Computed values

Q: What does r²SCAN give for the (11-20) Ta6C2N surface (P312) (10.8 Å thick film)?
A: The surface energy σ is 3.68 J m⁻².

Task: estimate the PBE+D3 result for the (11-20) CaCd2As2 surface (P-3m1) (8.9 Å thick film).
Answer: VBM depth below vacuum 4.27 eV

Q: What does WC give for the (001) B1 GeC surface (6.5 Å thick film) (remark: doubtful: it includes the strain energy of another functional's geometry)?
A: The surface energy σ is 0.95 J m⁻².

Q: What does r²SCAN give for the (010) surface of TiSiO4 (Pmc21) (15.3 Å film)?
A: The VBM depth below vacuum is 6.80 eV.

Task: estimate the HSE06@PBE result for a sheet of AlOCl (Pmmn) (2 layers).
Answer: computed band gap 7.33 eV

Q: What does MACE-MPA-0 (machine-learned potential) give for Sc5Ta5Ge6 (Pm)?
A: The ΔHf is -0.53 eV/atom.

Experiment gives Mo (Im-3m) a mean surface energy of 2.6 J/m².
Task: estimate the spline MEAM (force field) result for the (110) Mo surface (Im-3m) (11.2 Å thick film).
Answer: surface energy σ 2.62 J m⁻²

Task: estimate the PBE+D3(BJ) result for a sheet of Sb2SeSTe (P2/m) (1 layer).
Answer: computed band gap 0.93 eV

Task: estimate the r²SCAN result for ordered Hf0.5Zr0.5O2 (Pc).
Answer: length of lattice vector a 5.125 angstrom, length of lattice vector b 5.194 angstrom and cell parameter along the c axis 5.299 angstrom

Q: What does LDA give for ordered K0.5Na1.5Te (P-4m2)?
A: The conduction-band effective mass is 0.22 m₀.

Q: What does PBEsol give for the (110) InPb4Te5 surface (I4/mmm) (12.8 Å thick film)?
A: The D(E) averaged from about 0.2 eV below to about 0.2 eV above EF is 0.160 states/eV per atom.

Task: estimate the PBE0@PBE result for the (11-20) ordered Cd0.5Zn0.5Te surface (R3m) (4.4 Å thick film).
Answer: computed min. direct gap 3.623 eV

Task: estimate the HSE06 result for Ti5SiN8 (I-4).
Answer: computed widest band gap in the vicinity of the Fermi level 2.143 eV and computed occupied-unoccupied gap 2.143 eV

Q: What does LDA give for the (100) BiCuSeO surface (P4/nmm) (5.8 Å thick film)?
A: The surface energy σ is 0.73 J m⁻².

Task: estimate the LDA result for a 2D sheet of HfZrTaSe6 (P312) (1L).
Answer: workfunction 5.26 eV

Q: What does revPBE give for Al3As2P (Cmc21) (remark: doubtful)?
A: The conduction-band effective mass is 0.33 m₀.

Q: What does PBE0@PBE give for the (110) ordered Mg0.5Cd0.5Te surface (I-42d) (4.6 Å thick film)?
A: The computed band gap is 3.83 eV.

Q: What does MACE-MPA-0 (machine-learned potential) give for the (100) ordered Sn0.5Si0.5O2 surface (I-4) (5.3 Å thick film)?
A: The surface energy σ is 0.57 J m⁻².

Task: estimate the PBE result for a neutral nitrogen vacancy defect (site 1 of 6) in InGaAl4N6 (P3m1) (36-atom supercell, referenced to the pure elements).
Answer: ΔEf 1.32 eV

Task: estimate the r2SCAN+D3(BJ) result for a neutral Sb interstitial in Sb6Se2Te7 (C2/m) (30-atom cell, from the pure elements).
Answer: ΔEf 1.75 eV

Q: What does PBEsol give for a neutral Li vacancy in LiCl (R-3m) (under +1% of biaxial strain in the (111) plane, 32-atom cell) (remark: doubtful)?
A: The M_tot per cell is 0.129 Bohr magnetons and the largest local magnetic moment (spin contribution) is 0.008 Bohr magnetons.

Q: What does PBE give for the (11-20) surface of B2NP (R3m) (4.3 Å film)?
A: The workfunction is 5.52 eV.

Task: estimate the PBEsol result for the (001) RuCoSi2 surface (P21) (9.1 Å thick film).
Answer: surface energy σ 2.10 J m⁻²

As measured, ZrMo2 (Fd-3m) has a = 7.596 Å (C15).
Task: estimate the r²SCAN result for C15 ZrMo2 (Fd-3m).
Answer: length of lattice vector a 7.599 angstrom

In experiments on CuP2 (P21/c), the volume is 16.14 Å³/atom (diffraction).
Task: estimate the PET-OMAD-S (machine-learned potential) result for CuP2 (P21/c).
Answer: atomic volume 15.6 A^3/atom

Task: estimate the LDA result for PtSSe (P21/m).
Answer: computed band gap 0.00 eV

Q: What does PBEsol give for the (100) AlWMo surface (I4mm) (6.5 Å thick film)?
A: The D(E) averaged from about 0.2 eV below to about 0.2 eV above EF is 0.806 states/eV per atom.

Q: What does PBEsol give for the (010) ordered NbAs0.5P0.5 surface (Pc) (4.8 Å thick film)?
A: The ⟨dNN⟩ is 2.509 angstrom, the height difference between the highest and lowest nuclei in the film is 4.028 angstrom and the minimum interatomic distance is 2.433 angstrom.

Task: estimate the PET-OMat-S (machine-learned potential) result for the (100) surface of Ag3Sn (Pmmn) (7.1 Å film).
Answer: surface energy σ 0.55 J m⁻²

Task: estimate the PBE result for Fe2CoPd (P4/mmm).
Answer: compression modulus 168 GPa

Task: estimate the PET-MAD-S 1.6+D3(BJ) (machine-learned potential) result for ordered Ga0.2Al0.8P0.8As0.2 (R3m).
Answer: softest optical mode frequency at q = 0 (negative if unstable) 58.08 1/cm

Task: estimate the PBE result for TaWSi4 (C2/m).
Answer: ΔHf -0.37 eV/atom